First-principles data

Task: estimate the GGA-PBEsol result for CdTi<sub>2</sub> (I4/mmm, tetragonal).
Answer: volume 17.6 Å³ per atom
In experiments on it, the volume is 18.36 Å³/atom (diffraction).

Task: estimate the GW (G₀W₀@PBE) result for galena (PbS) (Fm-3m) (+3.6% biaxial strain in the (001) plane, other dimensions held).
Answer: computed band gap 0.95 eV
When unstrained PbS (NaCl type, Fm-3m) is measured, the band gap is 0.42 eV (300 K, direct).

Q: What does PET-MAD-S 1.6 (machine-learned potential) give for AgRu<sub>2</sub>W (Fm-3m, cubic)?
A: The bulk modulus is 299 GPa.

Task: estimate the PET-OMAD-S (machine-learned potential) result for dolomite (MgCaC<sub>2</sub>O<sub>6</sub>) (P = 4 GPa).
Answer: volume 10.2 Å³ per atom
Experimentally, MgCaC2O6 (R-3) at ambient pressure has a volume of 10.67 Å³/atom (diffraction).

Q: What does GGA-PBEsol give for rutile SnO<sub>2</sub> (P4<sub>2</sub>/mnm, tetragonal) ((001) in-plane biaxial strain of -0.75%)?
A: The lowest optical phonon at the zone centre (negative if imaginary) is 88.04 cm⁻¹, the mean lattice thermal conductivity at 300 K is 36.60 W/(m K), the lattice thermal conductivity across the c axis at 300 K is 31.51 W/(m K), the lattice thermal conductivity along the c axis at 300 K is 46.79 W/(m K) and the mean lattice thermal conductivity at 300 K with a single isotope of each element is 38.44 W/(m K).
Experimentally, unstrained SnO2 (P42/mnm) has a thermal conductivity of 31.1 W/(m K) (ceramic, 315 K, 98 wt% SnO2, bulk density 6.5 g/cm3) and a thermal conductivity of 98 W/(m K) (along c, 300 K). Experimentally, unstrained SnO2 (rutile, P42/mnm) has a thermal conductivity of 55 W/(m K) (in the basal plane).

Task: estimate the GGA-PBEsol result for AlGaN<sub>2</sub> (P3m1, trigonal) (+2.4% (0001) biaxial strain, out-of-plane dimension fixed).
Answer: mean distance to the nearest neighbour 1.937 Å, shortest distance from Ga to its first shell of neighbours 1.969 Å and longest distance from Ga to its first shell of neighbours 1.982 Å

Task: estimate the PBE+SOC result for HfTaCN (P4/mmm, tetragonal).
Answer: density of states within about 0.2 eV of the Fermi level 0.316 states/eV per atom and mean Fermi velocity 8.961 10⁵ m/s

Task: estimate the GGA-PBEsol result for Al<sub>4</sub>PAs<sub>3</sub> (R3m, rhombohedral).
Answer: bulk modulus 76 GPa

Q: What does PET-OMAD-S (machine-learned potential) give for B1 MgS?
A: The bulk modulus is 71 GPa.
When it is measured, the bulk modulus is 78.9 GPa (powder, high-pressure equation of state).

Q: What does LDA give for OsC<sub>2</sub> (Pmmn, orthorhombic)?
A: The density of states within about 0.4 eV of the Fermi level is 0.315 states/eV per atom.

Task: estimate the PET-OMat-S (machine-learned potential) result for AuCu3-type YIn3 (Pm-3m) (-0.5% biaxial strain in the (001) plane).
Answer: lowest optical phonon at the zone centre (negative if imaginary) 86.10 cm⁻¹

Q: What does GGA-PBEsol give for MgAg (Pm-3m) (on the lattice of YAg)?
A: The mean distance to the nearest neighbour is 3.104 Å and the mean distance from the Mg site to its 8 nearest neighbours is 3.104 Å.